When BaZnCl4 in Pnna is calculated with AMSET without the carriers' screening of phonons (r2SCAN's bands fitted to HSE06's, with spin-orbit coupling), the hole mobility at 600 K (AMSET) is 0.0 cm²/Vs, the p-type PF_max (AMSET, 600 K) is 0.3 μW/(cm K²), the p-type Seebeck coefficient S (10¹⁹ cm⁻³, 600 K, AMSET) is 501 μV/K, the peak p-type ZT at 600 K with an assumed lattice thermal conductivity is 0.02, the hole mobility μh at 600 K along the second-highest-mobility axis (AMSET) is 0.0 cm²/Vs and the intrinsic hole–polar-phonon scattering rate at 600 K is 1711.6 per ps.
When Sr4Cd3Si5 in P-6m2 is calculated with r2SCAN, the mass per unit volume is 4.41 g/cc, the E_hull (compound itself excluded from the hull) is 53 meV/atom, the cohesive energy is 3.20 eV atom⁻¹ and the N(EF) is 0.23 per eV per atom.
We ran PBEsol on gamma-TiCu and found that its V/N is 14 Å3/atom. When it is measured, the volume is 14.22 Å³/atom (diffraction).
When La3NiPd in C2/m is calculated with r2SCAN+rVV10, the mass per unit volume is 7.26 g/cc, the E_hull (compound itself excluded from the hull) is 33 meV/atom, the cohesive energy is 4.82 eV atom⁻¹ and the N(EF) is 0.79 per eV per atom.
We ran r2SCAN on ZrPd2 in I4/mmm and found that its magnetic moment per atom is 0.0 μ_B/atom.
When TiVSnC in P-3m1 is calculated with r2SCAN, the bulk modulus B is 150 GPa.
When LaY2TaO7 in Cmcm is calculated with r2SCAN+rVV10, the maximum acousto-optic figure of merit M2 for longitudinal waves is 0.56 10⁻¹⁵ s³/kg, the Brillouin figure (n⁷p²/ρv)_max is 48.0 10⁻⁹ m² s/kg, the dn_avg/dP is 0.87 10⁻³ per GPa and the maximum stress-optic constant C is 4.67 per TPa.
We ran r2SCAN on CeV2O5 (130) in Pbam and found that its workfunction is 3.9 eV.
When ZnS (11-20) in R3m is calculated with r2SCAN, the surface energy γ is 0.5 J/m^2.
When AlSbO3 in R-3 is calculated with DD-r2SCANH with spin-orbit coupling, the DD-r2SCANH minimum direct gap minus fundamental gap is 0.97 eV.
When HgZn3Se4 in Pmn2_1 is calculated with AMSET without the carriers' screening of phonons (r2SCAN's bands fitted to HSE06's, with spin-orbit coupling), the fraction of hole scattering due to polar phonons in the pure crystal at 600 K is 97 %, the best-to-worst-axis S²σ ratio at 600 K from AMSET, at the hole concentration that maximises the best-axis S²σ is 1.1, the maximum p-type power factor along the best axis at 600 K from AMSET is 6.8 μW/(cm K²), the electrical conductivity σ computed with AMSET for 10¹⁹ cm⁻³ hole doping at 600 K is 13 S/cm and the μh (p = 10¹⁹ cm⁻³, 600 K, AMSET) is 8 cm²/Vs.
We ran r2SCAN on the (100) surface of Fe5Si2B in I4/mcm and found that its surface energy γ is 2.4 J/m^2.
We ran HSE06 on Er2AlS in Cmcm and found that its V/N is 22 Å3/atom.
When Na2SiO3 in Cmc2_1 is calculated with r2SCAN, the mass per unit volume is 2.65 g/cc, the E_hull (compound itself excluded from the hull) is -46 meV/atom and the cohesive energy is 5.11 eV atom⁻¹. In the lab, it shows a density of 2.614 g/cm³.
When Zn4TeSe2S in R3m (temperature: 300) is calculated with Boltzmann equation in r2SCAN, the r2SCAN BTE lattice thermal conductivity at room temperature, averaged over x, y and z is 10.05 W m-1 K-1, the r2SCAN BTE phonon thermal conductivity κph in the direction of poorest heat conduction at room temperature is 8.72 W m-1 K-1, the highest-to-lowest directional ratio of lattice thermal conductivity κl at room temperature obtained by solving the BTE with r2SCAN force constants is 1.23 and the r2SCAN average phonon linewidth-to-frequency ratio at room temperature is 1.6 %.
When Ag2MgSiS4 in I-42m is calculated with phonons at Γ and the response to a field (r2SCAN), the static permittivity entered in the AMSET transport calculation is 7.7 and the effective polar phonon energy is 41 meV.